In the lab, RuSrO3 (Pnma) shows an ordered moment of 1.4 μB (for Ru, neutron powder diffraction). RPBE predicts that cubic RuSrO3 [Pm-3m, No. 221] has a DOS near E_F (about ±0.2 eV) of 0.428 states/eV per atom, a spin polarization near E_F of -4.77 % and a max. atomic spin moment m_s of 1.267 μB.

SCAN gives Ni6PtFe [Pmm2, No. 25] (+2% biaxial strain in the (010) plane) a DOS near E_F (about ±0.2 eV) of 1.013 states/eV per atom, a spin polarization near E_F of -69.77 % and a max. atomic spin moment m_s of 3.203 μB.

LDA gives MoTiSnTe6 [Cm, No. 8] (-1% biaxial strain in the (001) plane) a DOS near E_F (about ±0.2 eV) of 0.503 states/eV per atom.

r2SCAN predicts that TaWCN [Pmm2] (-1.5% uniaxial strain along [001]) has a DOS near E_F (about ±0.2 eV) of 0.074 states/eV per atom.

LDA+SOC predicts that YNi2Si2 [I4/mmm] has a DOS near E_F (about ±0.2 eV) of 0.611 states/eV per atom.

PBE gives MoHfCN [R3m, No. 160] (on the lattice of TiMoCN) a DOS near E_F (about ±0.2 eV) of 0.334 states/eV per atom and a mean magnitude of the group velocity on the Fermi surface of 5.965 10⁵ m/s.

LDA predicts that IrO2 [P42/mnm] (-1% uniaxial strain along [001]) has a DOS near E_F (about ±0.2 eV) of 0.447 states/eV per atom, a ΔE vs. the undeformed cell of 1.688 meV atom⁻¹ and an applied uniaxial stress (σ > 0 for tension) of -5.277 GPa.

PBEsol predicts that MoSi2-type Au2Al [I4/mmm] has a DOS near E_F (about ±0.2 eV) of 0.236 states/eV per atom and a mean magnitude of the group velocity on the Fermi surface of 11.58 10⁵ m/s.